Simulation summary

* KAgSe (P4/nmm): hybrid DFT (HSE06) calculated least direct gap 1.43 eV
* BaCu4S4 (I4/m): DFT (r2SCAN) density 5.09 g/cm³, energy above competing phases 14 meV/atom, cohesive energy 4.03 eV/atom, states at Fermi level 0.53 per eV per atom
* Ca₃Al₂O₆ (I4/mmm): AFQMC on cohesion (against r2SCAN) correction by AFQMC to the cohesive energy -0.13 eV per atom
* Fe6CoSi (R3m): DFT (r2SCAN) density 7.72 g/cm³, energy above competing phases 14 meV/atom, cohesive energy 4.84 eV/atom, states at Fermi level 0.56 per eV per atom
* TiO(SO4) (Pnma): r2SCAN, harmonic lowest optical phonon at Γ (negative if imaginary) by r2SCAN -87 cm⁻¹, highest phonon at Γ without the LO shift by r2SCAN 1267 cm⁻¹, lowest phonon among the waves that double the cell (negative if imaginary) by r2SCAN -88 cm⁻¹, most imaginary phonon (negative, or 0 if there is none) by r2SCAN -88 cm⁻¹, top of the phonon spectrum by r2SCAN 1284 cm⁻¹
* SbHPOBr3F6 (Pnma): diffusion Monte Carlo on cohesion (with LDA's fixed nodes, against r2SCAN+rVV10) correction by diffusion Monte Carlo to the cohesive energy -0.05 eV per atom
* Cd₅TeSe₄ (I4̄m2): hybrid DFT (HSE06) calculated band gap 1.3 eV; vs measured: CdSe0.8Te0.2 (alloy, P63mc): band gap = 1.56 eV (film, optical absorption)
* CoRh₄Si₂ (R3̄m): DFT (r2SCAN) largest atomic moment 2.17 μB, magnetisation 0.00 T, size of the spin polarisation at Fermi level 0.00 %, lead of parallel spins over the best other order -62 meV per magnetic atom
* CuCrO₄ (P1̄): r2SCAN+U density 3.98 g/cm³, energy above competing phases -35 meV/atom
* Ga2SiO5 (Pnnm): DFT (r2SCAN) net moment 0.0 μB/atom
* Ti6GaSb (Pm-3): DFT (r2SCAN) shear modulus 57 GPa, Young's modulus 148 GPa
* Sr₃SbN (P6₃/mmc): DFT (r2SCAN) net moment 0.0 μB/atom
* Mn2Zn5 (C2/c): DFT (r2SCAN) calculated band gap 0.0 eV
* PrTiN₂ (Pmmn): DFT (r2SCAN) density 6.57 g/cm³, energy above competing phases 46 meV/atom, states at Fermi level 0.37 per eV per atom
* V5Se8 (C2/m): r2SCAN+rVV10 net moment 0.7 μB/atom
* Sc5Ge3 (P63/mcm), (10-12) surface: DFT (r2SCAN) surface energy 1.4 J/m2
* cubic Na₂MoO₄: DFT (r2SCAN) shear modulus 33 GPa, Young's modulus 85 GPa
* CoIn₂ (Fddd): DFT (PBEsol) density 9.04 g/cm³, energy above competing phases 39 meV/atom, states at Fermi level 0.76 per eV per atom; vs measured: density = 8.68 g/cm³ (CuMg2 type)
* Cd₂OS (Pna2₁), light: lamp, lifetime: 1, gap: HSE06, bands: semilocal, shift: 0.43: AMSET (on r2SCAN+U's bands) (remark: with an input set by hand) mobility of electrons in the cell 366.6 cm²/(V s), mobility of holes in the cell 6.6 cm²/(V s)
* ScP₅ (P2₁/m): r2SCAN+rVV10 volume 19 Å³/atom
* HfVO4 (C2/m): r2SCAN+U (remark: the magnetic order is undecided) net moment 0.2 μB/atom
* NiMn2S4 (Imma): DFT (r2SCAN) bulk modulus 81 GPa
* MgMn6Sn6 (P6/mmm): DFT (r2SCAN) shear modulus 43 GPa, Young's modulus 105 GPa
* Nb₂Cr₂C₃ (P4/mmm): DFT (PBEsol) largest atomic moment 1.12 μB, magnetisation 0.00 T, size of the spin polarisation at Fermi level 0.00 %, lead of parallel spins over the best other order -11 meV per magnetic atom
* ZnIn₂SiAs₄ (I4̄2m): AFQMC on cohesion (with the RPA's size correction) cohesive energy by AFQMC 3.168 eV per atom, share of the cohesive energy that comes from correlation 51 %
* CuPdS₂ (P4₂/mmc): DFT (r2SCAN) net moment 0.0 μB/atom
* orthorhombic NdFeO₃: r2SCAN+U (remark: 4f moments left out) largest atomic moment 3.93 μB, magnetisation 0.00 T, lead of parallel spins over the best other order -227 meV per magnetic atom; vs measured: ordered moment = 4.57 μB (for Fe, 43 K, neutron powder diffraction), saturation magnetisation = 0.00616 T (orthoferrite (perovskite), 298 K, weak net moment of canted antiferromagnet)
* SrCaCl2F2 (P4/nmm): r2SCAN+rVV10 net moment 0.0 μB/atom
* Ag2CdSiTe4 (I-42m): the Wannier-Mott model (on r2SCAN's masses and permittivity) binding energy of the exciton by the Wannier-Mott model 0.010 eV, radius of the exciton by the Wannier-Mott model 75.1 Å
* Gd₃InO₆ (Ia3̄): hybrid DFT (HSE06) energy of formation -3.0 eV/atom
* CrB₄ (Pnnm): DFT (r2SCAN) net moment 0.0 μB/atom
* HfRhGa (P-62m), (30-32) surface: DFT (r2SCAN) work function 4.2 eV